A neutral Mn vacancy in MnB2 (space group P6/mmm) (24-atom cell) was studied in DFT (PBE) (remark: not the ground state), where its average displacement of first-nearest-neighbor atoms away from the defect site equals -0.034 Å and its displacement d_max of the most displaced host atom equals 0.042 Å.

The (110) surface of β-Sn (space group I41/amd) (4.1 Å film) was studied in RPBE (remark: doubtful: the k-mesh, or the interpolation on it, may be too coarse), where its density of states within about 0.2 eV of the Fermi energy equals 0.665 states/eV per atom.

Sn substituting for As (site 2 of 3) in ordered In0.5Al0.5P0.5As0.5 (space group Pm) (1 in 6) was studied in DFT-LDA (remark: doubtful), where its total spin magnetic moment of the cell equals 0.244 Bohr magnetons and its maximum site-projected spin moment equals 0.079 Bohr magnetons.

Sn substituting for W in WSeTe (space group P6_3mc) (under -1.5% of biaxial strain in the (0001) plane, 1 in 8) was studied in DFT (PBE) (remark: doubtful: it includes the strain energy of another functional's geometry), where its substitution energy equals 3.82 eV.

The (110) surface of B2 NiAl (space group Pm-3m) (14.2 Å film) was studied in DFT (PBEsol), where its density of states within about 0.2 eV of the Fermi energy equals 0.496 states/eV per atom.

Within PET-OMAD-S (machine-learned potential), Cd3SSeTe (space group Imm2) is found to have a G_VRH of 14.90 GPa and an E_VRH of 40.63 GPa.

The (001) surface of WGeSi (space group C2/m) (6.0 Å film) was studied in DFT (PBEsol), where its work function Φ equals 4.87 eV.

The (100) surface of ordered SrHf0.5Ti0.5O3 (space group I4/m) (11.2 Å film) was studied in RPBE, where its ionization potential equals 6.03 eV.

Within DFT (r2SCAN), P substituting for C in rock-salt hafnium carbide (space group Fm-3m) (1 in 16) is found to have a density of states within about 0.4 eV of the Fermi energy of 0.130 states/eV per atom.

Within RPBE, L12 TiZn3 (remark: doubtful: it includes the strain energy of another functional's geometry) is found to have an E_form of -0.16 eV per atom.

Measurements on undoped LiCl (phase not stated) find a band gap of 9.4 eV (minimum gap). Br substituting for Cl in LiCl (lithium chloride) (space group P6_3mc) (1 in 24) was studied in hybrid DFT (HSE06), where its calculated width of the largest electronic gap close to EF equals 7.031 eV and its calculated ε(lowest unoccupied) − ε(highest occupied) equals 7.031 eV.

In experiments on CuCl (P63mc), the volume is 21.25 Å³/atom (diffraction). wurtzite copper(I) chloride (space group P6_3mc) was studied in PET-OMAD-S+D3(BJ) (machine-learned potential), where its volume equals 17.8 A^3/atom.

Within DFT (r2SCAN), AlGa3N4 (space group Cm) is found to have a hole effective mass (harmonic mean over directions) of 0.559 m_0.

Measurements on bulk SiO2 (P42/mnm) find an optical gap of 8.75 eV (single crystal, 290 K, optical absorption threshold). Within DFT (PBEsol), the (100) surface of stishovite (silica) (12.6 Å film) is found to have a calculated minimum direct band gap of 4.688 eV.

Neutral Te on the S site in ordered MoS0.5Se0.5Te (space group P3m1) (24-atom cell, from the pure elements) was studied in MACE-MPA-0+D3(BJ) (machine-learned potential), where its defect formation enthalpy ΔHf equals 0.87 eV.

Al substituting for Ge in NbTi3Si2Ge2 (space group Pmmm) (25% Al) was studied in DFT (r2SCAN), where its density of states within about 0.4 eV of the Fermi energy equals 0.565 states/eV per atom.

Within DFT-LDA, In substituting for Ge (site 2 of 2) in Ge3Si3N8 (space group C2) (1 in 6) is found to have a substitution energy of 2.75 eV.

Within DFT (PBEsol), the (100) surface of CoPtSi2 (space group Pmn2_1) (5.1 Å film) is found to have a work function Φ of 4.87 eV.

Within DFT-LDA, the (11-20) surface of CuPt-ordered GaAlAs2 (space group R3m) (8.0 Å film) is found to have an EA of 4.26 eV.

Within DFT (PBEsol), SnSi2S6 (space group C2) is found to have a CBM effective mass of 0.45 m_0.

A sheet of Si2AsP was studied in DFT (PBE) (remark: doubtful), where its ionization potential equals 5.54 eV.

Within DFT (r2SCAN), C substituting for N (next to 1 In, 3 Sc and 2 Y) in YSc2InN4 (space group I-4m2) (1 in 16) (remark: doubtful) is found to have a total spin magnetic moment of the cell of 0.481 Bohr magnetons and a maximum site-projected spin moment of 0.178 Bohr magnetons.

A (111) surface slab of Ag3Au (about 9 Å thick, with Sb for the outermost Au) was studied in DFT (PBE), where its calculated band gap Eg equals 0.00 eV.

Neutral P on the Ga site in ordered Ga0.5Al0.5P0.5Sb0.5 (space group Pmm2) (32-atom cell) was studied in DFT (PBEsol), where its average displacement of first-nearest-neighbor atoms away from the defect site equals 0.007 Å and its displacement d_max of the most displaced host atom equals 0.212 Å.

Within DFT (r2SCAN), a two-dimensional structure of TaMoSe4 (space group Cm) (2 layers) is found to have a density of states within about 0.2 eV of the Fermi energy of 0.520 states/eV per atom.

Within DFT (PBE), the (111) surface of Cu3Au-type MnNi3 (4.1 Å film) (remark: doubtful) is found to have a density of states within about 0.2 eV of the Fermi energy of 1.115 states/eV per atom.

Within DFT-LDA, the (100) surface of ordered Sn0.5Ge0.5O2 (space group P-42_1m) (4.6 Å film) is found to have an ionization potential of 8.50 eV.

As measured, AlN (P63mc) has an ionisation energy of 9.5 eV (air-exposed epitaxial film, unchanged after sputter and anneal, synchrotron ARUPS). Within revPBE+D3(BJ), the (10-10) surface of w-aluminum nitride (16.2 Å film) is found to have an ionization potential of 5.48 eV.

The (110) surface of delta-TiH2 (space group Fm-3m) (7.7 Å film) was studied in DFT (r2SCAN), where its density of states within about 0.2 eV of the Fermi energy equals 0.447 states/eV per atom.

Experimentally, CoSi2 (Fm-3m) has a formation enthalpy of -24.6 kcal/mol (298 K). fluorite-type cobalt disilicide (space group Fm-3m) was studied in DFT-LDA (remark: doubtful: it includes the strain energy of another functional's geometry), where its E_form equals -0.61 eV per atom.

When Ni3In (P63/mmc) is measured, the formation enthalpy is -46.93 kJ/mol (298.15 K, experimental value quoted from Schmid). L12 Ni3In was studied in RPBE (remark: doubtful: it includes the strain energy of another functional's geometry), where its E_form equals 0.04 eV per atom.

Within DFT (PBEsol), HfCoNiSi2 (space group I-4m2) is found to have a density of states within about 0.2 eV of the Fermi energy of 0.574 states/eV per atom, a degree of spin polarisation around EF of 3.72 % and a maximum site-projected spin moment of 0.556 Bohr magnetons.